Computed values

MgMn6Sn6 (P6/mmm)
functional: r2SCAN meta-GGA
maximum atomic magnetic moment μ_max: 3.68 Bohr magnetons
magnetic polarization J: 0.00 T
abs(P(EF)): 0.00 %
energy by which FM order is favored over the best competing order: -34 meV per magnetic atom
observed: ordered moment 2.32 μB (powder, for Mn, 2 K, neutron diffraction)

LiVOF3 (P2_1)
functional: the RPA on the spins' coupling (on r2SCAN+U's orbitals)
remark: too small to rank the orders
RPA energy gain of ferromagnetic over antiparallel alignment: 0.0 meV per magnetic atom

La3SbO3 (C2/m)
functional: HSE06 hybrid DFT
calculated minimum vertical gap between the valence and conduction bands: 1.41 eV
mass per unit volume: 6.31 g/cm3
signed distance to the hull of all other phases (positive above): -10 meV per atom

CaCr4C4 (I4/m)
functional: r2SCAN meta-GGA
mass per unit volume: 5.06 g/cm3
signed distance to the hull of all other phases (positive above): 11 meV per atom
atomization energy per atom: 5.24 eV atom⁻¹
DOS at the Fermi level: 0.36 per eV per atom

Ba2Ta2O7 (Cmcm)
functional: HSE06 hybrid DFT
calculated minimum vertical gap between the valence and conduction bands: 4.42 eV
calculated band gap in the presence of spin-orbit coupling: 4.35 eV

ThCo2Ni3 (Cmmm), (221) surface
functional: r2SCAN meta-GGA
specific surface energy: 2.05 J/m²

MgO (Fm-3m)
functional: r2SCAN+U
magnetic moment: 0.00 Bohr magnetons per atom

arsenolite (arsenious oxide) (Fd-3m)
functional: diffusion Monte Carlo on cohesion (with LDA's fixed nodes, against r2SCAN)
change in cohesive energy on going from DFT to diffusion QMC: -0.01 eV atom⁻¹

Y5Ru2O12 (C2/m)
functional: r2SCAN meta-GGA
maximum atomic magnetic moment μ_max: 1.34 Bohr magnetons
magnetic polarization J: 0.00 T
energy by which FM order is favored over the best competing order: -12 meV per magnetic atom

CaCd2P2 (P-3m1)
functional: r2SCAN meta-GGA
volume per atom: 22.4 Å3/atom
observed: volume 22.28 Å³/atom (diffraction)

ZrSn2Se4 (Pbam), non-spin-polarized
functional: r2SCAN+rVV10
volume per atom: 30.0 Å3/atom

Mn2TiO6 (P-31m)
functional: r2SCAN+U
shear modulus μ: 138 GPa
Young modulus: 348 GPa

diarsenic pentaselenide (As2Se5) (Fdd2), (131) slab
functional: r2SCAN meta-GGA
remark: perhaps lowered by a distortion
specific surface energy: 0.21 J/m²

Lu4Zr3O12 (P-1)
functional: DD-RSH-CAM with spin-orbit coupling
calculated Eg: 7.11 eV

AlN (F-43m)
functional: a learned potential, harmonic, on a structure that the potential relaxed and DFT didn't
minimum optical mode frequency at Γ from a machine-learning force field (MLFF, imaginary modes negative): 669 cm-1
maximum phonon frequency at Γ from a machine-learned interatomic potential (no NAC): 669 cm-1
lowest cell-doubling zone-boundary phonon frequency (MLIP, imaginary modes shown as negative): 237 cm-1
frequency of the most unstable phonon mode with a machine-learned interatomic potential (negative, or 0 if all modes are stable): 0 cm-1
maximum phonon frequency (machine-learning potential): 955 cm-1
average phonon frequency from a machine-learning interatomic potential: 537 cm-1
observed: AlN (F-43m): highest zone-centre phonon 646 cm⁻¹ (film, infrared spectroscopic ellipsometry)

Ga3AlN4 (Pmn21)
functional: r2SCAN meta-GGA
B0: 201 GPa